{"compound": "ordered Cd0.75Zn0.25S", "space_group": "I-42m", "method": "r²SCAN", "calculated bandgap [eV]": 1.7}
{"compound": "NbHfGaO6", "space_group": "I-4", "method": "HSE", "calculated bandgap [eV]": 4.0}
{"compound": "TaHfCN", "space_group": "P4/mmm", "method": "HSE", "calculated bandgap [eV]": 0.0}
{"compound": "ZnCN2", "space_group": "R-3m", "method": "r2SCAN+rVV10", "calculated bandgap [eV]": 2.5, "observed": "ZnCN2 (I-42d): band gap 4.32 eV (indirect gap)"}
{"compound": "AgRh3As2Se6", "space_group": "P1", "method": "r2SCAN+rVV10", "calculated bandgap [eV]": 0.0}
{"compound": "SnMnSiO6", "space_group": "P312", "method": "r2SCAN+U", "calculated bandgap [eV]": 2.6}
{"compound": "Mg13Se7S6", "space_group": "R-3m", "method": "HSE", "calculated bandgap [eV]": 2.8}
{"compound": "Bi4Te5S", "space_group": "R-3m", "method": "HSE", "calculated bandgap [eV]": 0.7}